DFT results

## ordered W<sub>0.5</sub>Mo<sub>0.5</sub>O<sub>2</sub> (space group Cmmm)
r²SCAN+U results
shear modulus μ: 100 GPa
elastic modulus: 261 GPa

## Sc2Zr6TiC9 (space group P-31m)
r2SCAN meta-GGA results
shear modulus μ: 146 GPa
elastic modulus: 356 GPa

## Hf<sub>3</sub>Ni<sub>3</sub>AlGeAs (space group C222<sub>1</sub>)
r2SCAN meta-GGA results
shear modulus μ: 88 GPa
elastic modulus: 221 GPa

## CaNi2Si2 (space group I4/mmm)
r2SCAN meta-GGA results
shear modulus μ: 63 GPa
elastic modulus: 159 GPa

## Cs<sub>6</sub>K<sub>4</sub>Pd<sub>3</sub>Pt<sub>2</sub>C<sub>10</sub> (space group Cm)
r2SCAN meta-GGA results
shear modulus μ: 14 GPa
elastic modulus: 36 GPa

## Re2OsIr (space group P-6m2)
r2SCAN meta-GGA results
shear modulus μ: 237 GPa
elastic modulus: 596 GPa

## Ru-Ir compound Ru<sub>2</sub>Ir (space group Cmcm)
DFT (PBEsol) results
shear modulus μ: 226 GPa
elastic modulus: 561 GPa

## ordered Ba<sub>0.5</sub>Ca<sub>0.5</sub>LaOF<sub>3</sub> (space group Pmma)
r2SCAN meta-GGA results
shear modulus μ: 40 GPa
elastic modulus: 105 GPa

## ordered Hf<sub>1.5</sub>Zr<sub>0.5</sub>BeGeTe (space group P-6m2)
r²SCAN+rVV10 results
shear modulus μ: 91 GPa
elastic modulus: 221 GPa

## KNaRuOsO6 (space group P63mc)
r²SCAN+rVV10 results
shear modulus μ: 48 GPa
elastic modulus: 126 GPa

## pyrochlore FeF<sub>3</sub>
r²SCAN+U results
shear modulus μ: 38 GPa
elastic modulus: 95 GPa

## Ag6O8(SO4) (space group F-43m)
r2SCAN meta-GGA results
shear modulus μ: 46 GPa
elastic modulus: 123 GPa

## magnesium scandium sulfide MgSc<sub>7</sub>S<sub>8</sub> (space group Fm-3m)
r2SCAN meta-GGA results
shear modulus μ: 57 GPa
elastic modulus: 144 GPa

## lead bismuth telluride Pb<sub>3</sub>Bi<sub>2</sub>Te<sub>6</sub> (space group R-3m)
r²SCAN+rVV10 results
shear modulus μ: 22 GPa
elastic modulus: 54 GPa

## gold gallium oxide AuGaO<sub>2</sub> (space group R-3m)
r²SCAN+rVV10 results
shear modulus μ: 60 GPa
elastic modulus: 162 GPa

## lithium titanium oxide Li<sub>2</sub>Ti<sub>2</sub>O<sub>3</sub> (space group R-3m)
r2SCAN meta-GGA results
shear modulus μ: 128 GPa
elastic modulus: 303 GPa

## scandium hafnium nitride ScHfN<sub>2</sub> (space group P4/nmm)
r2SCAN meta-GGA results
shear modulus μ: 185 GPa
elastic modulus: 444 GPa

## ZnGa2O4 (space group P4122)
r2SCAN meta-GGA results
shear modulus μ: 88 GPa
elastic modulus: 232 GPa
observed: ZnGa2O4 (Fd-3m): Young's modulus = 227 GPa (polycrystal)

## niobium vanadium oxide Nb<sub>3</sub>V<sub>3</sub>O<sub>8</sub> (space group P-1)
r²SCAN+U results
shear modulus μ: 114 GPa
elastic modulus: 279 GPa

## ordered ScTa<sub>0.25</sub>Nb<sub>0.75</sub>O<sub>4</sub> (space group Pmm2)
r2SCAN meta-GGA results
shear modulus μ: 95 GPa
elastic modulus: 247 GPa

## Ti-Zn-Al compound TiZn<sub>2</sub>Al (space group P4/mmm)
r2SCAN meta-GGA results
shear modulus μ: 82 GPa
elastic modulus: 198 GPa

## RbZnBrCl2 (space group Pnma)
r2SCAN meta-GGA results
shear modulus μ: 6 GPa
elastic modulus: 15 GPa

## Li<sub>2</sub>MgB<sub>4</sub>H (space group R-3m)
r2SCAN meta-GGA results
shear modulus μ: 68 GPa
elastic modulus: 164 GPa

## Cu2CdGeTe4 (space group I-42m)
r²SCAN+rVV10 results
shear modulus μ: 23 GPa
elastic modulus: 59 GPa